Q: What does PBE give for a 2D sheet of ZrAsBr (strained +2% along both in-plane axes)?
A: The energy difference ΔE with respect to the unstrained lattice is 5.912 meV/atom and the average in-plane stress σ_2D (+ tensile, − compressive) is 1.132 N/m.

Q: What does r²SCAN give for In2GaSb3 (space group P3m1)?
A: The volume is 33.2 Å³ per atom.

Q: What does GFN1-xTB (tight binding) give for Co2NiSi6 (space group P-3m1) (biaxially strained by -1.5% in the (0001) plane)?
A: The energy difference ΔE with respect to the unstrained lattice is 4.562 meV/atom and the average of the two in-plane principal stresses (tension taken as positive) is -3.677 GPa.

Q: What does PBE give for cesium manganese chloride (space group R-3m) (remark: not the ground state)?
A: The computed band gap is 1.48 eV.

Q: What does rSCAN give for AlBP2 (space group P-4m2)?
A: The enthalpy of formation is -0.35 eV atom⁻¹.

Task: estimate the LDA result for silicon (space group P63/mmc).
Answer: DOS within ~0.2 eV of E_F 0.401 states/eV per atom

Task: estimate the SevenNet-l3i5 (machine-learned potential) result for ScGaO3 (space group I4/mcm).
Answer: frequency of the lowest Γ-point optical mode (negative values denote imaginary frequencies) -312.7 cm-1

Task: estimate the r²SCAN+rVV10 result for Sn3ZnO4 (space group Pmm2) (biaxially strained by +2% in the (001) plane).
Answer: computed min. direct gap 2.001 eV

Task: estimate the PBE result for MoCrC2S2 (space group P2/m).
Answer: DOS within ~0.2 eV of E_F 0.547 states/eV per atom

Task: estimate the PBE result for spinel ZnCr2S4 (space group Fd-3m) (-1% uniaxial strain along [001]).
Answer: volume 18.0 Å³ per atom
Experimentally, unstrained ZnCr2S4 (Fd-3m) has a volume of 17.78 Å³/atom (diffraction).

Task: estimate the PBEsol result for zircon-type scandium phosphate (biaxially strained by -1% in the (001) plane).
Answer: frequency of the lowest Γ-point optical mode (negative values denote imaginary frequencies) 112.5 cm-1, mean electronic dielectric constant ε_∞ 3.861, directionally averaged long-wavelength refractive index 1.965 and refractive index difference n_e − n_o 0.127

Q: What does PBEsol give for LaYPt4Si4 (space group Cmmm) (uniaxial strain ∥ [100]: +1%)?
A: The volume is 17.9 Å³ per atom.

Q: What does rev-vdW-DF2 give for TaSi4C3Ge2 (space group R3m)?
A: The DOS within ~0.2 eV of E_F is 0.344 states/eV per atom.

Task: estimate the PET-OMAD-S (machine-learned potential) result for strontium aluminum niobate (space group P4/mmm) (uniaxial strain ∥ [100]: +0.75%).
Answer: energy difference ΔE with respect to the unstrained lattice 0.623 meV/atom and uniaxial stress (tension positive) 2.199 GPa

Task: estimate the r²SCAN result for Hg3Zn3STe5 (space group P3m1) (remark: doubtful: the gap is so narrow that the bands may be crossed or inverted).
Answer: computed band gap 0.08 eV

Task: estimate the r²SCAN+rVV10 result for rock-salt tin selenide.
Answer: isotropic shear modulus μ (Hill approximation) 32.81 GPa, isotropic Young's modulus in the Voigt–Reuss–Hill (VRH) scheme 83.31 GPa, polycrystalline Poisson's ratio ν (Hill average) 0.270, polycrystalline longitudinal sound velocity 4.114 km/s, transverse acoustic velocity v_T in polycrystalline form 2.311 km/s and Debye characteristic temperature from elastic data 256.1 K
Experiment gives SnSe (Pnma) a longitudinal speed of sound of 2730 m/s (ultrasonic pulse echo) and a transverse speed of sound of 1250 m/s (ultrasonic pulse echo). Experiment gives SnSe (orthorhombic distorted rock salt, Pnma) a Debye temperature of 188 K (300 K). Experiment gives SnSe (α, Pnma) a shear modulus of 16 GPa, a Young's modulus of 39 GPa and a Poisson's ratio of 0.22.

Q: What does PBE give for Fe2GaO4 (space group Imma) (biaxially strained by -1.2% in the (001) plane)?
A: The largest O–ligand distance in the first coordination shell is 2.073 Å and the ε_zz (z normal to the (001) plane) is 1.466 %.

Task: estimate the SevenNet-0 (machine-learned potential) result for lithium bismuthate (space group R-3c).
Answer: elastic constant C44 59.03 GPa

Task: estimate the PBEsol result for HfSi5C3Ge3 (space group Pm).
Answer: mean distance between the Hf site and its first-shell neighbors 2.275 Å

Task: estimate the PBEsol result for hexagonal germanium dioxide (remark: doubtful: it includes the strain energy of another functional's geometry).
Answer: enthalpy of formation -1.63 eV atom⁻¹
As measured, GeO2 (P3221) has a formation enthalpy of -131.7 kcal/mol (quartz type).

Task: estimate the PW91 result for Hf2V (space group P-3m1) (biaxially strained by +2% in the (0001) plane).
Answer: DOS within ~0.2 eV of E_F 1.046 states/eV per atom

Task: estimate the WC result for cubic RbPbBr3 (space group Pm-3m) (at 6 GPa).
Answer: computed band gap 0.74 eV

Task: estimate the PBEsol result for CaF2-type cobalt disilicide (under 4 GPa pressure).
Answer: volume 12.4 Å³ per atom
In the lab, CoSi2 (Fm-3m) at ambient pressure shows a volume of 12.87 Å³/atom (diffraction).

Task: estimate the LDA result for BiGaSe2Te (space group R3m).
Answer: enthalpy of formation -0.29 eV atom⁻¹